Calculated properties

Q: What does HSE06 hybrid DFT give for a Hf substitutional on Mg in rock salt MgSe (1 in every 16 substituted) (remark: doubtful: the moment doesn't fit the electron count, so bands are partly filled on this k-mesh)?
A: The computed widest band gap in the vicinity of the Fermi level is 2.626 eV, the computed gap between the highest occupied and lowest unoccupied levels is 0.000 eV, the total spin moment per cell is 1.25 μB and the largest local magnetic moment (spin contribution) is 0.686 μB.
Experiment gives undoped MgSe (zinc blende, F-43m) a band gap of 4.05 eV (300 K).

Task: estimate the HISS result for an atomically thin sheet of Pt2S3Se.
Answer: computed widest band gap in the vicinity of the Fermi level 2.749 eV and computed gap between the highest occupied and lowest unoccupied levels 2.749 eV

Q: What does PBEsol0 give for HfSe3 (P21/m)?
A: The computed widest band gap in the vicinity of the Fermi level is 1.530 eV and the computed gap between the highest occupied and lowest unoccupied levels is 1.530 eV.
In the lab, HfSe3 (P21/m) shows an optical gap of 1.02 eV (ZrSe3 type, diffuse reflectance spectroscopy).

Q: What does HSE06 hybrid DFT give for fergusonite MoCaO4?
A: The computed widest band gap in the vicinity of the Fermi level is 5.065 eV and the computed gap between the highest occupied and lowest unoccupied levels is 5.065 eV.
Experimentally, MoCaO4 (I41/a) has a band gap of 4.76 eV (single crystal, optical absorption edge).

Task: estimate the DFT-LDA result for a P substitutional on O (3-fold site) in orthorhombic Pb3O4 (lead oxide) (Pbam) (1 in every 16 substituted).
Answer: computed widest band gap in the vicinity of the Fermi level 0.390 eV and computed gap between the highest occupied and lowest unoccupied levels 0.000 eV
When Pb3O4 (P42/mbc) is measured, the band gap is 2.1 eV (n-type).

Q: What does DD-RSH-CAM give for a Br substitutional on Cl in tetragonal CdTlF2Cl (P4mm) (16.7% Br doping)?
A: The computed widest band gap in the vicinity of the Fermi level is 4.889 eV and the computed gap between the highest occupied and lowest unoccupied levels is 4.889 eV.

Task: estimate the SCAN+rVV10 result for tetragonal Ga2AlP3 (gallium aluminum phosphide) (P-4m2).
Answer: computed widest band gap in the vicinity of the Fermi level 1.820 eV and computed gap between the highest occupied and lowest unoccupied levels 1.820 eV

Task: estimate the DFT (PBEsol) result for a Ga substitutional on Si in cubic SiN2 (Pa-3) (1 in every 8 substituted).
Answer: computed widest band gap in the vicinity of the Fermi level 4.539 eV and computed gap between the highest occupied and lowest unoccupied levels 0.000 eV

Q: What does DFT-LDA give for a neutral O-site vacancy in a sheet of ScOBr (calculated in a cell of 24 atoms)?
A: The computed widest band gap in the vicinity of the Fermi level is 1.913 eV and the computed gap between the highest occupied and lowest unoccupied levels is 1.071 eV.

Q: What does HISS give for a Se substitutional on F in monoclinic Pb2SO4F2 (C2/c) (1 in every 8 substituted) (remark: doubtful: the cell isn't fully relaxed)?
A: The computed widest band gap in the vicinity of the Fermi level is 2.777 eV, the computed gap between the highest occupied and lowest unoccupied levels is 2.016 eV, the total spin moment per cell is 1 μB and the largest local magnetic moment (spin contribution) is 0.688 μB.

Task: estimate the sX-LDA result for a neutral O-site vacancy (next to 2 Sb and 1 V) in tetragonal SbVO4 (I41md) (calculated in a cell of 24 atoms) (remark: doubtful: the moment doesn't fit the electron count, so bands are partly filled on this k-mesh).
Answer: computed widest band gap in the vicinity of the Fermi level 0.351 eV, computed gap between the highest occupied and lowest unoccupied levels 0.000 eV, total spin moment per cell 6.25 μB and largest local magnetic moment (spin contribution) 1.939 μB

Q: What does DFT-LDA give for a Co substitutional on Sb (5-fold site) in stibnite (Sb2S3) (1 in every 16 substituted)?
A: The computed widest band gap in the vicinity of the Fermi level is 0.482 eV and the computed gap between the highest occupied and lowest unoccupied levels is 0.482 eV.
In experiments on undoped Sb2S3 (Pnma), the band gap is 1.78 eV (direct).

Task: estimate the HSE06 hybrid DFT result for a neutral O-site vacancy (site 3 of 3) in monoclinic ZrBaSiO5 (C2/c) (calculated in a cell of 32 atoms).
Answer: computed widest band gap in the vicinity of the Fermi level 3.083 eV and computed gap between the highest occupied and lowest unoccupied levels 3.083 eV

Task: estimate the r2SCAN+rVV10 result for orthorhombic SrAl2Se4 (strontium aluminum selenide) (Cccm).
Answer: computed widest band gap in the vicinity of the Fermi level 3.627 eV and computed gap between the highest occupied and lowest unoccupied levels 3.627 eV

Task: estimate the DD-r2SCANH result for In2Ga5P2As5 (Imm2).
Answer: computed widest band gap in the vicinity of the Fermi level 1.238 eV and computed gap between the highest occupied and lowest unoccupied levels 1.238 eV

Task: estimate the r2SCAN+rVV10 result for K substituting for Ca in CsCaP (P4/nmm) (1 in 8).
Answer: computed widest band gap in the vicinity of the Fermi level 1.650 eV and computed gap between the highest occupied and lowest unoccupied levels 0.000 eV

Task: estimate the DFT-LDA result for I substituting for Se in Pb5S4Se (I4/m) (1 in 4).
Answer: computed widest band gap in the vicinity of the Fermi level 0.290 eV and computed gap between the highest occupied and lowest unoccupied levels 0.000 eV

Q: What does r2SCAN meta-GGA give for a Se substitutional on I (5-fold site) in orthorhombic CsCaI3 (cesium calcium iodide) (Cmcm) (1 in every 18 substituted)?
A: The computed widest band gap in the vicinity of the Fermi level is 2.886 eV and the computed gap between the highest occupied and lowest unoccupied levels is 1.013 eV.

Task: estimate the HISS result for monoclinic SrCa4O5 (strontium calcium oxide) (C2/m).
Answer: computed widest band gap in the vicinity of the Fermi level 6.013 eV and computed gap between the highest occupied and lowest unoccupied levels 6.013 eV

Q: What does HSE06 hybrid DFT give for a Ge substitutional on Ga in a sheet of GaHgTeI (1 in every 9 substituted)?
A: The computed widest band gap in the vicinity of the Fermi level is 1.068 eV and the largest local magnetic moment (spin contribution) is 0.142 μB.

Task: estimate the DFT (PBEsol) result for orthorhombic Al2In3PAs4 (Imm2).
Answer: computed widest band gap in the vicinity of the Fermi level 0.553 eV and computed gap between the highest occupied and lowest unoccupied levels 0.553 eV

Task: estimate the HSE06+D3(BJ) result for neutral Li at an interstitial site in rhombohedral As2SSe2 (R-3m) (calculated in a cell of 35 atoms).
Answer: computed widest band gap in the vicinity of the Fermi level 0.847 eV and computed gap between the highest occupied and lowest unoccupied levels 0.000 eV
In experiments on undoped As2SSe2 (amorphous), the optical gap is 1.94 eV.

Q: What does r2SCAN+rVV10 give for N substituting for O (site 6 of 6) in Sr2H3B5O11 (C2) (1 in 22)?
A: The computed widest band gap in the vicinity of the Fermi level is 3.699 eV and the computed gap between the highest occupied and lowest unoccupied levels is 1.773 eV.

Task: estimate the HSE06 hybrid DFT result for Br substituting for F in RbH2OF (Pnma) (1 in 8).
Answer: computed widest band gap in the vicinity of the Fermi level 6.225 eV and computed gap between the highest occupied and lowest unoccupied levels 6.225 eV

Task: estimate the DD-r2SCANH result for Br substituting for S (site 1 of 3) in GeS2 (Fdd2) (1 in 24) (remark: doubtful).
Answer: computed widest band gap in the vicinity of the Fermi level 2.369 eV
When undoped GeS2 (phase not stated) is measured, the band gap is 3.4 eV.

Q: What does HSE06 hybrid DFT give for a La substitutional on Ti in rutile (TiO2) (12.5% La doping)?
A: The computed widest band gap in the vicinity of the Fermi level is 3.998 eV and the computed gap between the highest occupied and lowest unoccupied levels is 0.000 eV.
Experiment gives undoped TiO2 (rutile, P42/mnm) a band gap of 3.0 eV.

Task: estimate the HSE06 hybrid DFT result for a Sn substitutional on Mg in orthorhombic Mg2C3 (magnesium carbide) (Pnnm) (1 in every 12 substituted).
Answer: computed widest band gap in the vicinity of the Fermi level 2.185 eV and computed gap between the highest occupied and lowest unoccupied levels 2.185 eV

Task: estimate the r2SCAN meta-GGA result for a S substitutional on O in double perovskite NbCoSr2O6 (Fm-3m) (1 in every 24 substituted).
Answer: computed widest band gap in the vicinity of the Fermi level 1.061 eV and computed gap between the highest occupied and lowest unoccupied levels 1.061 eV

Task: estimate the HSE06 hybrid DFT result for rhombohedral RaSrBr4 (radium strontium bromide) (R-3m).
Answer: computed widest band gap in the vicinity of the Fermi level 5.262 eV and computed gap between the highest occupied and lowest unoccupied levels 5.262 eV

Q: What does MN12-SX give for Se substituting for S (site 2 of 2) in MgCd2S3 (Immm) (1 in 15)?
A: The computed widest band gap in the vicinity of the Fermi level is 1.763 eV and the computed gap between the highest occupied and lowest unoccupied levels is 1.763 eV.

Task: estimate the HSE06 hybrid DFT result for an Au substitutional on Cu in chalcopyrite GaCuSe2 (I-42d) (1 in every 10 substituted).
Answer: computed widest band gap in the vicinity of the Fermi level 1.241 eV and computed gap between the highest occupied and lowest unoccupied levels 1.241 eV
Experiment gives undoped GaCuSe2 (I-42d) a band gap of 1.6 eV.

Task: estimate the TASK result for a S substitutional on O in tetragonal ReOCl4 (I4) (1 in every 5 substituted).
Answer: computed widest band gap in the vicinity of the Fermi level 0.632 eV and computed gap between the highest occupied and lowest unoccupied levels 0.632 eV